DFT results

[r2SCAN+rVV10] BaSn5S6 (Pmn21, no. 31): ΔHf = -0.82 eV atom⁻¹
[r2SCAN] Cs2VSe3 (Cmcm, no. 63), (112) facet: surface energy γ = 0.18 J m-2
[r2SCAN] Ba6Mg23Si (Fm-3m, no. 225), (331) facet: surface energy γ = 0.62 J m-2
[an independent-particle absorption spectrum (r2SCAN, shifted to HSE06's gap)] Pb2HfTiO6 (P21/c, no. 14), gap: HSE06, wavelength: 532, thickness: 500: calculated energy of the absorption threshold above the fundamental gap = 0.61 eV, refractive index n (λ = 532 nm) = 2.53, birefringence at 532 nm = 0.042
[r2SCAN's bands fitted to HSE06's (with spin-orbit coupling)] Ag2HgGeTe4 (I-4, no. 82): signed HSE06+SOC energy gap of the underlying bands (negative = overlap) = 0.33 eV
[r2SCAN+U] CaMn4O5 (I4/m, no. 87): average linear thermal expansivity at room temperature from a full QHA calculation with r2SCAN+U = 14.7 ppm/K, fraction of the positive contribution to thermal expansion canceled by modes with negative Grüneisen parameters at room temperature (r2SCAN+U) = 0.00 %
[r2SCAN] GaAl3O6 (Cm): mean sound velocity (Debye average) = 5.41 km/s, highest acoustic velocity v_max over all propagation directions = 10.02 km/s, lowest elastic wave velocity along any direction = 3.86 km/s, acoustic impedance Z (polycrystal) = 37.9 MRayl, Cahill–Watson–Pohl κL,min at room temperature = 1.59 W m-1 K-1
[r2SCAN] NiAs-type PdTe: V/N = 22.0 Å^3/atom [measured: volume 21.17 Å³/atom (diffraction)]
[r2SCAN+rVV10] AlHf4S8 (F-43m, no. 216): ΔHf = -1.66 eV atom⁻¹
[Boltzmann equation in r2SCAN, with Y's mass set to 175] YTiSbO6 (Pna21, no. 33), temperature: 300, mass of: Y, mass: 175.0: κl,avg (300 K, BTE, r2SCAN, mass of one element modified) = 8.28 W m-1 K-1, largest principal value of the r2SCAN BTE lattice thermal conductivity tensor at room temperature with the mass of one element artificially altered = 10.19 W m-1 K-1, κ_lat along the lowest-conductivity axis (T = 300 K, BTE, r²SCAN, mass of one atomic species changed) = 6.74 W m-1 K-1, κ_lat anisotropy ratio (max/min) at room temperature from the r2SCAN phonon BTE with mass substitution on a single element = 1.51, κ_lat (avg., isotopically pure, 300 K, r2SCAN-BTE, mass of one element modified) = 8.34 W m-1 K-1, mean phonon Γ/ω at room temperature (r2SCAN BTE, atomic mass of one species altered) = 1.26 %
[r2SCAN] Ag2InAlSe4 (I-4, no. 82): V/N = 26.3 Å^3/atom
[HSE06] CuTeSeI (P21/c, no. 14): calculated smallest valence-to-conduction band separation at the same k-point = 1.47 eV
[r2SCAN+rVV10] LiGaGeSi4As2 (P3m1, no. 156): bulk modulus K = 52 GPa
[r2SCAN] ordered ZnSb1.5As0.5 (P21/c, no. 14): total magnetic moment per atom = 0.00 Bohr magnetons per atom
[r2SCAN] Ti5V2O13 (P-1), temperature: 300: fractional four-phonon contribution to the inverse lifetime of heat-carrying phonons at room temperature from Boltzmann transport theory at the r2SCAN level = 11.5 %, phonon MFP at 50% of cumulative κL at room temperature from the Boltzmann transport equation with r2SCAN = 21.3 nm
[PBEsol] α-SnO (P4/nmm, no. 129), (001) facet: E_vac − E_VBM = 4.34 eV [measured: SnO (P4/nmm): ionisation energy 4.65 eV (film, p-type, measured in air, photoelectron spectroscopy in air)]
[r2SCAN+rVV10] SrIn2AsP (P-3m1): ΔHf = -0.78 eV atom⁻¹
[r2SCAN+rVV10] MgAl2Te4 (I-4): calculated VBM–CBM gap = 2.57 eV
[perturbation theory (r2SCAN)] Ge2SbTe2 (R3m, no. 160), temperature: 300, bands: hse06, carriers: electrons, doping: 19: ε_inf specified in the AMSET settings = 42.1
[r2SCAN] rhombohedral AlF3, temperature: 300: highest principal lattice thermal conductivity (LTC) at room temperature from an r2SCAN phonon BTE calculation = 25.52 W m-1 K-1, lattice contribution to the thermal conductivity at room temperature (directional average, single isotope per element, r2SCAN + BTE) = 20.65 W m-1 K-1, fractional four-phonon contribution to the inverse lifetime of heat-carrying phonons at room temperature from Boltzmann transport theory at the r2SCAN level = 7.0 %, phonon MFP at 50% of cumulative κL at room temperature from the Boltzmann transport equation with r2SCAN = 12.6 nm, κL along a at room temperature (BTE, r2SCAN) = 18.22 W m-1 K-1, r2SCAN lattice thermal conductivity κL in the b direction at room temperature from the phonon Boltzmann equation = 18.22 W m-1 K-1 [measured: AlF3 (phase not stated): thermal conductivity 0.31 W/(m K) (cross-plane, 0.194-0.544 um film on sapphire)]
[r2SCAN] TlFe3Te3 (P21/m, no. 11): V/N = 24.4 Å^3/atom [measured: TlFe3Te3 (P63/m): volume 22.84 Å³/atom (diffraction)]
[r2SCAN+rVV10] ZrSeS (P3m1, no. 156): bulk modulus K = 36 GPa
[r2SCAN] ThPtSb3 (Pbcm, no. 57): ΔHf = -0.72 eV atom⁻¹
[r2SCAN] BaOs4B4 (P42/n, no. 86): density = 13.09 g/cc, decomposition energy ΔEd (compound minus competing phases) = 79 meV per atom, cohesive energy = 6.78 eV atom⁻¹, D(EF) = 0.72 per eV per atom